MACE-MPA-0+D3(BJ) (machine-learned potential) gives GaBPSb (P3m1) (+1.5% (0001) biaxial strain) an elastic strain energy of 5.417 meV atom⁻¹ and an average in-plane normal stress (+ tensile, − compressive) of 2.906 GPa.
GFN1-xTB (tight binding) predicts that Ti2CN (P4/mmm) has an alloy formation enthalpy from the Fm-3m parent compounds TiC and TiN of -57.29 meV atom⁻¹.
PBEsol gives TaNbC (P3m1) a density of states within about 0.2 eV of the Fermi energy of 0.301 states/eV per atom, a Hill-averaged shear modulus GH of 128.2 GPa, a VRH Young's modulus of 329.1 GPa, an elastic stiffness coefficient c11 of 464.5 GPa, an elastic stiffness coefficient c12 of 158.5 GPa and an elastic stiffness coefficient c13 of 137.9 GPa.
PBEsol predicts that SrCaS2 (P4/mmm) has an orientation-averaged phonon thermal conductivity at 300 K of 10.31 W/m·K, a phonon thermal conductivity perpendicular to the c-axis at 300 K of 10.71 W/m·K, a c-axis κ_lat at 300 K of 9.530 W/m·K and an average lattice thermal conductivity of the isotopically pure crystal at 300 K of 10.50 W/m·K.
PBE predicts that 3C-SiC (F-43m) (+3% biaxial strain in the (110) plane) has an average electron effective mass of 0.30 m_0. Experimentally, unstrained SiC (zincblende, F-43m) has an electron mass of 0.31 m_e.
PBEsol predicts that NaNGeO (R3m) has a volume per atom of 17 A^3/atom.
PBEsol gives NbGe3 (I4/mmm) (at the lattice parameters of NbGa3) an average nearest-neighbor distance of 2.668 Å and a ⟨d⟩ from the Ge site to its 12 NNs of 2.806 Å.
PBE+rVV10L predicts that zinc-blende gallium monophosphide (-0.75% (001) biaxial strain) has a volume per atom of 20 A^3/atom. In the lab, unstrained GaP (F-43m) shows a volume of 20.24 Å³/atom (diffraction).